DFT results

| Crystal | Space group | System | Functional | Result | measured |
|---|---|---|---|---|---|
| Al3P2As | P3m1 | (10-10) in-plane biaxial strain of +0.75% | GGA-PBEsol | volume 21.5 Å³ per atom | - |
| GeO2 | Cc | (001) in-plane biaxial strain of +1.5% | HSE06@PBE | calculated smallest direct gap 5.145 eV | unstrained GeO2 (rutile, P42/mnm): band gap 4.68 eV (10 K, optical absorption) |